Hg4SeS3 (P-43m) by PET-OMAD-S (machine-learned potential) → compression modulus 55 GPa
Mg3Lu2Sc (P-3m1) by DFT-PBEsol → compression modulus 49 GPa
Ga2AlNAs2 (I-4m2) by DFT-PBEsol → compression modulus 91 GPa
ZrNbN (P3m1) by DFT-r2SCAN → compression modulus 212 GPa
ordered Hf0.5Zr0.5NiSn (P-4m2) by PET-OMAD-S (machine-learned potential) → compression modulus 126 GPa
normal spinel magnesium aluminum oxide by rigid-ion Morse (force field) → compression modulus 210 GPa; vs experimental value: bulk modulus = 197.9 GPa (spinel, 298 K, adiabatic, from single-crystal constants)
CaMg2Bi2 (P-3m1), under 1 GPa pressure by PET-OMAD-S (machine-learned potential) → compression modulus 41 GPa; vs experimental value: CaMg2Bi2 (P-3m1) at ambient pressure: bulk modulus = 37 GPa (synchrotron XRD in a diamond anvil cell)
Al3NP2 (P3m1) by DFT-PBEsol → compression modulus 102 GPa